Computed values

Crystal  Symmetry  Functional  Result
ScCaCs2Br6  P-6m2, no. 187  r2SCAN+rVV10  enthalpy of formation -2.1 eV per atom
PbCl2-type SrF2  -  an estimate of Ce³⁺'s light (PBEsol ΔSCF and a learned potential's force constants)  predicted Stokes shift ΔS of the Ce³⁺ activator 0.57 eV; estimated FWHM of each of the two Ce³⁺ emission bands at 300 K 296 meV
PbNi4Co9Ca6  I4/mcm, no. 140  DFT (r2SCAN)  density ρ 5.46 g cm⁻³; ΔE vs. competing phases 51 meV per atom; E_coh 3.93 eV per atom; electronic density of states at the Fermi level N(EF) 0.73 per eV per atom
PbBiO2I  Cmcm  hybrid DFT (HSE06)  net magnetic moment μ 0.0 μ_B/atom
beta-Ca3N2  -  DFT (r2SCAN)  V/N 18 A^3/atom
CaNi2Si  R-3m  DFT (r2SCAN)  enthalpy of formation -0.5 eV per atom
MnSr2O3F  P4/nmm, no. 129  hybrid DFT (HSE06)  theoretical direct gap Eg^dir 2.99 eV; density ρ 5.13 g cm⁻³
Ca2Ir3Si  R-3m  DFT (r2SCAN)  density ρ 11.04 g cm⁻³; ΔE vs. competing phases 59 meV per atom; electronic density of states at the Fermi level N(EF) 0.56 per eV per atom